Simulation summary

DFT-LDA predicts that Bi1 Cr2 P1 (P6̄m2) has a net magnetization of 1.5 μB per atom.
As measured, K3Sb (hexagonal, Na3As type, P63/mmc) has a band gap of 1.1 eV (n-type). HSE06@PBE predicts that hexagonal potassium antimonide (at 4 GPa) has a calculated electronic band gap of 1.4 eV.
DFT (PBEsol) predicts that Bi2 La1 (Cmce) (+2% biaxial strain in the (010) plane) (remark: doubtful) has a DOS near EF (about ±0.4 eV) of 0.450 states/eV per atom.
PBE+D3(BJ) predicts that Al1 Ga1 (Aem2) has a DOS near EF (about ±0.2 eV) of 0.158 states/eV per atom.
DFT (PBEsol) gives Al2 In1 N6 Sc3 (Cm) (remark: doubtful) a hole effective mass (harmonic mean over directions) of 0.649 m0.
PBE+D3(BJ) gives Sn3S5Se (P3m1) (-1.5% biaxial strain in the (0001) plane) an E(ε) − E(0) of 4.857 meV per atom and an average in-plane stress (σxx + σyy)/2 (tensile > 0) of -2.267 GPa.
optB88-vdW predicts that Ta1 Te4 W1 (P6̄m2) has a V/N of 28 Å^3/atom.
DFT (PBEsol) gives Li2GeO3 (Cmc21) a formation energy per atom of -2.0 eV atom⁻¹.
DFT (PBEsol) predicts that YGa2 (P6/mmm) (+3% uniaxial strain along [0001]) (remark: without LO-TO splitting) has a highest Γ-point phonon frequency of 278 cm⁻¹.
HSE06@PBE predicts that Ge3 N8 Sn3 (P6̄) has a calculated min. direct gap of 2.001 eV.
WC gives Ag2 Al3 Cu3 (C2/m) a DOS near EF (about ±0.2 eV) of 0.226 states/eV per atom.
DFT (PBE) gives MgCr4S8 (R3m) (+4.5% uniaxial strain along [11-20], other dimensions held) a net magnetization of 0.8 μB per atom.
DFT (PBEsol) predicts that Cd2SSe (P-4m2) (-3% biaxial strain in the (001) plane) has a V/N of 26 Å^3/atom.
Experiment gives SiC (3C, F-43m) a smallest direct gap of 5.8 eV (X5v-X1c critical point transition, assigned with band calculation, reflectivity). DFT (PBEsol) predicts that 2H-silicon carbide (P6₃mc) has a calculated min. direct gap of 3.841 eV.
Tersoff (force field) predicts that wurtzite ZnO (P63mc) (-2.4% biaxial strain in the (0001) plane) has an E(ε) − E(0) of 9.716 meV per atom and an average in-plane stress (σxx + σyy)/2 (tensile > 0) of -5.574 GPa.
PBE+D3(BJ) predicts that Pt3 Se4 Te4 Ti1 (P3m1) has a DOS near EF (about ±0.4 eV) of 0.355 states/eV per atom.
DFT (PBEsol) predicts that Co1 Ru1 (P6₃/mmc) has a DOS near EF (about ±0.2 eV) of 1.360 states/eV per atom, a spin polarization near EF of -14.58 % and a largest local spin magnetic moment μ_spin of 1.124 Bohr magnetons.
PBEsol+D3 gives Hg4 S1 Se1 Te2 (P4̄2m) a V/N of 30 Å^3/atom.
AM05 predicts that rock-salt barium telluride has a calculated electronic band gap of 1.5 eV.
SCAN gives C2 Si1 V1 (P6₃mc) (on the lattice of WSiC2) a DOS near EF (about ±0.2 eV) of 0.483 states/eV per atom.
PET-OMat-S (machine-learned potential) predicts that Ga6Al2P7As (P3m1) has a Voigt–Reuss–Hill shear modulus of 46.61 GPa, a Hill Young's modulus EH of 116.1 GPa, an elastic stiffness c11 of 143.6 GPa, an elastic stiffness c12 of 51.14 GPa, an elastic stiffness c13 of 31.67 GPa and an elastic stiffness c33 of 166.7 GPa.
PBEsol+D3(BJ) gives Ag2AlGaS4 (I-4) a min. optical phonon freq. at Γ (imag. as negative) of 27.25 cm⁻¹.
DFT (PBEsol) gives Al5 Mo3 (Pmmm) (on the lattice of Ti3Al5) a calculated electronic band gap of 0.0 eV.
MACE-MPA-0 (machine-learned potential) gives Au1 Ni3 (Imm2) (remark: without LO-TO splitting) a highest Γ-point phonon frequency of 244 cm⁻¹.
DFT (r2SCAN) predicts that CsRb3Co2O4 (P-1) has a net magnetization of 0.0 μB per atom.
DFT (PBEsol) gives Al2 Ga1 In1 O6 (R3) an elastic stiffness c33 of 321.1 GPa, an elastic stiffness c44 of 98.31 GPa, a Poisson's ratio (Voigt–Reuss–Hill average) of 0.275, an isotropic aggregate VP of 7.834 km s⁻¹, a vt (polycrystal) of 4.363 km s⁻¹ and a θD^el of 678.0 K.
PBE+D3(BJ) gives WSSe (P-3m1) (-2.4% biaxial strain in the (0001) plane) a strain perpendicular to the (0001) plane of 0.875 %.
HSE06@PBE predicts that Ge1 O12 Si2 Sn3 (P1) has a calculated min. direct gap of 4.221 eV.
DFT (PBEsol) gives Ag1 In1 (P6̄m2) (-1% biaxial strain in the (11-20) plane) a V/N of 20 Å^3/atom.
Experiment gives unstrained GaAs (F-43m) a highest zone-centre phonon of 269.1 cm⁻¹ (polycrystal, 295 K, micro-Raman). DFT (PBE) predicts that GaAs (F-43m) (on the lattice of GaP) (remark: without LO-TO splitting) has a highest Γ-point phonon frequency of 294 cm⁻¹.
SevenNet-l3i5 (machine-learned potential) gives Nb3 Ru4 Ti1 (Cmmm) a V/N of 16 Å^3/atom.
PET-OMAD-S (machine-learned potential) predicts that C1 N3 Zr6 (R3) has a V/N of 14 Å^3/atom.